Simulation summary

Within r2SCAN+D3(BJ), Bi3Se4 (R-3m) is found to have a volume of 29.1 Å³ per atom. Experiment gives it a volume of 29.67 Å³/atom (diffraction).